Computed values

crystal, symmetry, method, remark, result, experimental value
cubic GdLi3N2, "Ia-3, cubic", HSE06, -, calculated minimum vertical gap between the valence and conduction bands 3.27 eV; calculated SOC-corrected band gap 3.01 eV, -
tetragonal AlTaFe2, "I4/mmm, tetragonal", HSE06, -, calculated minimum vertical gap between the valence and conduction bands 1.76 eV; calculated SOC-corrected band gap 1.44 eV, -
monoclinic VAgSrO4, "P21/c, monoclinic", HSE06, -, calculated minimum vertical gap between the valence and conduction bands 4.28 eV; calculated SOC-corrected band gap 4.09 eV, -
Cu4MgO5, I4/m, r²SCAN+rVV10, -, calculated minimum vertical gap between the valence and conduction bands 0.77 eV, -
protoenstatite (MgSiO3), -, HSE06, -, calculated minimum vertical gap between the valence and conduction bands 6.63 eV, "MgSiO3 (enstatite, Pbca): band gap = 8.8 eV (300 K, normal-incidence specular reflectance)"
tetragonal InN, "P42/mnm, tetragonal", HSE06, -, calculated minimum vertical gap between the valence and conduction bands 0.78 eV, "InN (wurtzite, P63mc): band gap = 0.7 eV (298 K, approximate)"
cubic PtK3F, "Pm-3m, cubic", r²SCAN, -, calculated minimum vertical gap between the valence and conduction bands 1.28 eV, -
triclinic Ta7Sr12IO32, "P1, triclinic", HSE06, -, calculated minimum vertical gap between the valence and conduction bands 5.08 eV; density ρ 6.05 g cm⁻³, -
Sr4Cd2As2Se3, P63/mmc, HSE06, -, calculated minimum vertical gap between the valence and conduction bands 1.67 eV, -
tetragonal ZrSrN2, "P4/nmm, tetragonal", r²SCAN, -, calculated minimum vertical gap between the valence and conduction bands 1.70 eV, -
orthorhombic WTa3Sn2MgLiO16, "Cmm2, orthorhombic", HSE06, -, calculated minimum vertical gap between the valence and conduction bands 4.12 eV, -
BaSe3S4, P3, HSE06, -, calculated minimum vertical gap between the valence and conduction bands 2.22 eV, -
trigonal Ag3PrSe3, "P-31m, trigonal", HSE06, 4f levels left out, calculated minimum vertical gap between the valence and conduction bands 1.60 eV; calculated SOC-corrected band gap 1.49 eV, -
monoclinic YNaCs2Br6, "P21/c, monoclinic", HSE06, -, calculated minimum vertical gap between the valence and conduction bands 5.51 eV, -
monoclinic Hf2O3S, "P21/c, monoclinic", HSE06, -, calculated minimum vertical gap between the valence and conduction bands 3.12 eV, -
tetragonal MgCs2Cl4, "I4/mmm, tetragonal", HSE06, -, calculated minimum vertical gap between the valence and conduction bands 6.53 eV, -
monoclinic CrAlCaO4, "P21/m, monoclinic", HSE06, -, calculated minimum vertical gap between the valence and conduction bands 4.45 eV, -
triclinic BiAg32O16N15S8, "P1, triclinic", r²SCANh, -, calculated minimum vertical gap between the valence and conduction bands 1.33 eV; density ρ 6.50 g cm⁻³, -
KSrHfTaN4, P2/m, HSE06, -, calculated minimum vertical gap between the valence and conduction bands 1.74 eV, -
orthorhombic HfBaTe3, "Pnma, orthorhombic", HSE06, -, calculated minimum vertical gap between the valence and conduction bands 0.35 eV; calculated SOC-corrected band gap 0.20 eV, -
chalcopyrite AgGaS2, I-42d, HSE06, -, calculated minimum vertical gap between the valence and conduction bands 2.29 eV, "band gap = 2.73 eV (chalcopyrite, 300 K)"
orthorhombic ordered Mg0.8Zn0.2O, "Cmcm, orthorhombic", HSE06, -, calculated minimum vertical gap between the valence and conduction bands 5.61 eV; density ρ 4.30 g cm⁻³; energy above the lowest-energy combination of other phases 24 meV/atom, -
InAlTe2, I4/mcm, HSE06, -, calculated minimum vertical gap between the valence and conduction bands 0.35 eV; calculated SOC-corrected band gap 0.25 eV; density ρ 5.33 g cm⁻³; energy above the lowest-energy combination of other phases 4 meV/atom, -
tetragonal ordered Sn0.5Si0.5O2, "I41/amd, tetragonal", HSE06, -, calculated minimum vertical gap between the valence and conduction bands 4.24 eV; calculated SOC-corrected band gap 4.24 eV, -
orthorhombic ZnSiN2, -, HSE06, -, calculated minimum vertical gap between the valence and conduction bands 5.16 eV; density ρ 4.90 g cm⁻³; energy above the lowest-energy combination of other phases -184 meV/atom, -
tetragonal SnMgN2, "P-4m2, tetragonal", HSE06, -, calculated minimum vertical gap between the valence and conduction bands 2.02 eV; calculated SOC-corrected band gap 2.01 eV, "SnMgN2 (alloy, Fm-3m): band gap = 2.3 eV"
tetragonal ZrCaLi2F8, "I-4, tetragonal", HSEsol, -, calculated minimum vertical gap between the valence and conduction bands 8.75 eV; density ρ 3.67 g cm⁻³; energy above the lowest-energy combination of other phases -18 meV/atom, -
rhombohedral ordered CaSn1.5Ge0.5P2, "R-3m, rhombohedral", HSE06, -, calculated minimum vertical gap between the valence and conduction bands 0.38 eV, -
hexagonal ordered Mg0.75Zn0.25O, "P63mc, hexagonal", HSE06, -, calculated minimum vertical gap between the valence and conduction bands 4.50 eV; density ρ 3.55 g cm⁻³; energy above the lowest-energy combination of other phases 65 meV/atom, -
orthorhombic GaHgS2Cl, "Pca21, orthorhombic", HSE06, -, calculated minimum vertical gap between the valence and conduction bands 2.79 eV, -
orthorhombic AlBa2SbTe2, "Pnma, orthorhombic", HSE06, -, calculated minimum vertical gap between the valence and conduction bands 0.92 eV; calculated SOC-corrected band gap 0.83 eV, -
wurtzite CdS, -, HSE06, -, calculated minimum vertical gap between the valence and conduction bands 2.23 eV, band gap = 2.4 eV (295 K)